Calculations on Na$_{2}$Ag$_{2}$SeTe (P4mm) with PBE+D3 (remark: doubtful: the gap is so narrow that the bands may be inverted) yield an effective mass of electrons of 0.06 m0. With DFT (LDA), we obtain for In$_{2}$Al$_{2}$PAs$_{3}$ (R3m) an effective mass of electrons of 0.06 m0. Calculations on 3C-carborundum with DFT (LDA) yield an effective mass of electrons of 0.29 m0. Experiment gives it an electron mass of 0.345 m_e (cubic, average mass at X valley). Calculations on indium monophosphide (InP) with rSCAN yield an effective mass of electrons of 0.07 m0. As measured, it has an electron mass of 0.079 m_e. With DFT (LDA), we obtain for B$_{4}$Sb$_{2}$AsP (P-42m) an effective mass of electrons of 0.32 m0. Calculations on a two-dimensional crystal of W$_{3}$S$_{5}$Se with DFT-PBE yield an effective mass of electrons of 0.30 m0. With SCAN, we obtain for ordered Hf$_{0.2}$Zr$_{0.8}$O$_{2}$ (I4/mmm) (biaxial ε$_{∥}$ = -2.25%, (001) plane) an effective mass of electrons of 0.74 m0. Calculations on Al$_{8}$C$_{4}$S$_{3}$O (R3m) (biaxial ε$_{∥}$ = +0.5%, (0001) plane) with DFT-PBEsol yield an effective mass of electrons of 0.32 m0. With LDA (VWN), we obtain for ordered Sn$_{0.75}$Si$_{0.25}$S$_{2}$ (P-3m1) an effective mass of electrons of 0.48 m0. With DFT (LDA), we obtain for BaCaHf$_{2}$O$_{6}$ (P4/mmm) an effective mass of electrons of 0.46 m0. Calculations on ZnSiS$_{3}$ (Cc) (uniaxial [001] strain of -1.5%) with DFT-PBE yield an effective mass of electrons of 0.50 m0. With SCAN, we obtain for ordered Zr$_{0.25}$Ti$_{0.75}$O$_{2}$ (P2) (+1.6% uniaxial deformation along [001], cell otherwise fixed) (remark: doubtful) an effective mass of electrons of 4.36 m0. Calculations on In$_{2}$AlGaN$_{4}$ (P3m1) (+1.6% uniaxial deformation along [11-20], cell otherwise fixed) with DFT-PBEsol yield an effective mass of electrons of 0.09 m0. With DFT-PBEsol, we obtain for Lu2Sn2O7 (C2/m) an effective mass of electrons of 0.38 m0. Calculations on In$_{4}$GaAl$_{3}$N$_{8}$ (P3m1) with DFT-r2SCAN yield an effective mass of electrons of 0.16 m0. With DFT-PBE, we obtain for ordered CdSe$_{0.5}$S$_{0.5}$ (Pmn2$_{1}$) (biaxial ε$_{∥}$ = +1%, (001) plane) an effective mass of electrons of 0.08 m0. Calculations on ordered MgTe$_{0.25}$Se$_{0.75}$ (R3m) (biaxial ε$_{∥}$ = -3%, (0001) plane) with DFT-PBE yield an effective mass of electrons of 0.19 m0. With GFN1-xTB (tight binding), we obtain for a two-dimensional crystal of ordered WS$_{0.5}$Se$_{1.5}$ (in-plane uniaxial ε = +3%, ⊥ shortest lattice translation) an effective mass of electrons of 0.43 m0. Calculations on ScCu$_{4}$In$_{3}$O$_{8}$ (C2/m) with DFT-PBE yield an effective mass of electrons of 0.52 m0. Calculations on YbMg$_{2}$SbBi (P3m1) (uniaxial [0001] strain of -2.25%) with DFT-PBE yield an effective mass of electrons of 0.25 m0. Calculations on orthorhombic SiSe2 (Ibam) with r2SCAN+rVV10 yield an effective mass of electrons of 0.65 m0. Calculations on CdHgZn6S8 (P3m1) (+6.75% shear strain between [11-20] and [1-100]) with DFT-PBE yield an effective mass of electrons of 0.17 m0. With DFT-PBE, we obtain for ordered Al$_{0.75}$In$_{0.25}$N (Pm-3m) (P = 6 GPa) an effective mass of electrons of 0.37 m0. With DFT-PBEsol, we obtain for ordered Mg$_{0.25}$Cd$_{0.75}$S (Pm) (in the unit cell of MgZn$_{3}$S$_{4}$) an effective mass of electrons of 0.19 m0. With DFT-PBEsol, we obtain for manganese(II) aluminate spinel an effective mass of electrons of 0.37 m0. With DFT-PBEsol, we obtain for MgZnSi$_{2}$N$_{4}$ (Pc) an effective mass of electrons of 0.34 m0. With DFT-PBE, we obtain for YLuSi$_{2}$O$_{7}$ (C2) an effective mass of electrons of 0.49 m0. With DFT-r2SCAN, we obtain for B-ditantalum pentoxide (biaxially strained by +2.4% in the (001) plane, cell otherwise fixed) (remark: doubtful) an effective mass of electrons of 1.32 m0. With GLLB-SC, we obtain for a two-dimensional crystal of ScSbSeSTe (under an in-plane biaxial strain of +2%) an effective mass of electrons of 0.38 m0. With DFT-PBE, we obtain for Ga2Al3P3As2 (Cm) (remark: doubtful) an effective mass of electrons of 0.36 m0. With DFT-r2SCAN, we obtain for Cs2S3 (Cmc21) (+3.6% shear strain between [010] and [001]) an effective mass of electrons of 0.68 m0. With DFT-PBE, we obtain for Al$_{3}$PAsSb (P3m1) (remark: doubtful) an effective mass of electrons of 0.14 m0.